| crystal | symmetry | measured | method | average volume per atom [Å³ per atom] |
|---|---|---|---|---|
| Na4Pu3HfTe8 | R-3m | - | r2SCAN+rVV10 | 31 |
| Sc2Cu4Zn5 | No. 69 | - | r²SCAN | 15 |
| K2Ni2(SO4)3 | P213 | volume 12.55 Å³/atom (diffraction) | r2SCAN+U | 13 |
| Ti2PdSb | P4/mmm | - | r²SCAN | 17 |
| VFe2Co | Fm-3m | - | r²SCAN | 12 |
| BaIr2PdGa4 | No. 166 | - | r²SCAN | 19 |
| NaYbSe2 | No. 194 | NaYbSe2 (R-3m): volume 24.67 Å³/atom (298 K, diffraction) | r2SCAN+rVV10 | 25 |
| Y2V4Fe3C3 | C2/c | - | r²SCAN | 13 |
| CdMnBr4 | No. 10 | - | r2SCAN+U+rVV10 | 28 |
| Ta4MnFe3 | No. 123 | - | r²SCAN | 14 |
| Cs2Pb(SO4)2 | No. 166 | - | r²SCAN | 17 |
| KTl2GaI4 | P2/m | - | r2SCAN+rVV10 | 40 |
| Y5CoTe2 | No. 62 | - | r2SCAN+rVV10 | 26 |
| FeNi5Pd2 | No. 139 | - | r²SCAN | 12 |
| Y2NbPt4Ge3 | No. 115 | - | r²SCAN | 19 |
| C7H12O4 | No. 2 | volume 8.74 Å³/atom (243 K, diffraction) | r2SCAN+rVV10 | 8 |
| K2AgTaSe4 | Fddd | - | r2SCAN+rVV10 | 30 |
| Fe3Ni8 | C2/m | - | r²SCAN | 11 |
| BaAl2Se4 | No. 87 | - | r2SCAN+rVV10 | 28 |
| KCu(SO4)2 | No. 2 | - | r²SCAN | 13 |
| RbSiS3 | No. 2 | - | r2SCAN+rVV10 | 25 |
| Rb2Te | No. 194 | - | r2SCAN+rVV10 | 41 |
| IrZn6 | No. 225 | - | r²SCAN | 15 |
| YRuPtGe2 | No. 119 | - | r²SCAN | 18 |